{"formula": "Al4As3Sb", "sg": "Pmm2", "xc": "GFN1-xTB (tight binding)", "volume [Å3/atom]": 22.5}
{"formula": "Ru5Nb2Ti3", "sg": "P2/m, No. 10", "xc": "r2SCAN", "volume [Å3/atom]": 15.0}
{"formula": "GaSb", "sg": "I-4m2", "xc": "PBE", "volume [Å3/atom]": 24.1}
{"formula": "ordered Mg0.5Zn0.5In2O4", "sg": "F-43m, No. 216", "xc": "LDA", "volume [Å3/atom]": 12.3}
{"formula": "alpha-quartz BeF2", "sg": "P3_121, No. 152", "xc": "PBEsol", "volume [Å3/atom]": 11.5, "measured": "volume 11.21 Å³/atom (100 K, diffraction)"}
{"formula": "Y2Ni2SiTe", "sg": "R3m", "xc": "LDA", "volume [Å3/atom]": 18.8}
{"formula": "tetragonal SiS2", "sg": "I-42d, No. 122", "xc": "LDA", "volume [Å3/atom]": 20.7, "measured": "volume 21.34 Å³/atom (diffraction)"}
{"formula": "Mn2Ba2OSe2F2", "sg": "I4/mmm, No. 139", "xc": "PBEsol", "volume [Å3/atom]": 19.2}
{"formula": "ordered Mg0.5Zn0.5Al2O4", "sg": "F-43m, No. 216", "xc": "rigid-ion Morse (force field)", "volume [Å3/atom]": 9.4}
{"formula": "ordered GeS1.5Se0.5", "sg": "R-3m, No. 166", "xc": "PET-OMAD-S (machine-learned potential)", "volume [Å3/atom]": 19.5}
{"formula": "ordered Al0.5In0.25Ga0.25N", "sg": "Cm, No. 8", "xc": "PBE", "volume [Å3/atom]": 12.2}
{"formula": "ordered Cs0.5Rb1.5LiInCl6", "sg": "R3m, No. 160", "xc": "r2SCAN", "volume [Å3/atom]": 27.0}
{"formula": "In2Ba3O6", "sg": "I4/mmm, No. 139", "xc": "PBEsol", "volume [Å3/atom]": 17.1, "measured": "volume 17.29 Å³/atom (diffraction)"}
{"formula": "Pt2HfSSe5", "sg": "Cm, No. 8", "xc": "PBE+D3(BJ)", "volume [Å3/atom]": 21.4}
{"formula": "Ga4AlSc3S12", "sg": "R3, No. 146", "xc": "PET-OMat-S (machine-learned potential)", "volume [Å3/atom]": 19.8}
{"formula": "Nb", "sg": "Im-3m", "xc": "PBE", "volume [Å3/atom]": 18.1, "measured": "volume 17.98 Å³/atom (diffraction)"}
{"formula": "Al", "sg": "I4/mmm", "xc": "PBEsol", "volume [Å3/atom]": 16.2, "measured": "Al (Fm-3m): volume 16.41 Å³/atom (diffraction)"}
{"formula": "TiNbGe4", "sg": "F222", "xc": "PBE", "volume [Å3/atom]": 16.3}
{"formula": "BIn3Sb2As2", "sg": "Amm2, No. 38", "xc": "r2SCAN", "volume [Å3/atom]": 27.4}
{"formula": "beta-SbO2", "sg": "C2/c, No. 15", "xc": "MACE-MPA-0 (machine-learned potential)", "volume [Å3/atom]": 13.8, "measured": "volume 12.66 Å³/atom (diffraction)"}
{"formula": "Al2PAs", "sg": "P-4m2", "xc": "PET-OMAD-S+D3(BJ) (machine-learned potential)", "volume [Å3/atom]": 21.1}
{"formula": "TiTa2C3", "sg": "Immm, No. 71", "xc": "PBE", "volume [Å3/atom]": 10.9}
{"formula": "ordered W0.5Mo0.5", "sg": "Imma, No. 74", "xc": "PBE", "volume [Å3/atom]": 16.0}
{"formula": "Cd4HgTe5", "sg": "R3m", "xc": "Stillinger-Weber (force field)", "volume [Å3/atom]": 33.9}
{"formula": "In2GaAl2N5", "sg": "Cm", "xc": "PET-OMat-S+D3(BJ) (machine-learned potential)", "volume [Å3/atom]": 12.5}
{"formula": "ordered Sc0.5Ga0.25Al0.25N", "sg": "P3m1, No. 156", "xc": "PET-MAD-S 1.6 (machine-learned potential)", "volume [Å3/atom]": 12.6}
{"formula": "ordered Ba0.5Sr0.5TiO3", "sg": "Imm2, No. 44", "xc": "MACE-MPA-0 (machine-learned potential)", "volume [Å3/atom]": 12.9}
{"formula": "B2NAs", "sg": "P3m1, No. 156", "xc": "PBE", "volume [Å3/atom]": 9.9}
{"formula": "Sc3Li", "sg": "Pm-3m, No. 221", "xc": "PBEsol", "volume [Å3/atom]": 22.4}
{"formula": "AlInB10As12", "sg": "Cm", "xc": "PET-OMat-S (machine-learned potential)", "volume [Å3/atom]": 15.8}
{"formula": "β-Ge3N4", "xc": "PBEsol", "volume [Å3/atom]": 12.4}
{"formula": "ZnCu", "sg": "R-3m, No. 166", "xc": "revPBE", "volume [Å3/atom]": 13.4, "measured": "ZnCu (Pm-3m): volume 12.77 Å³/atom (diffraction)"}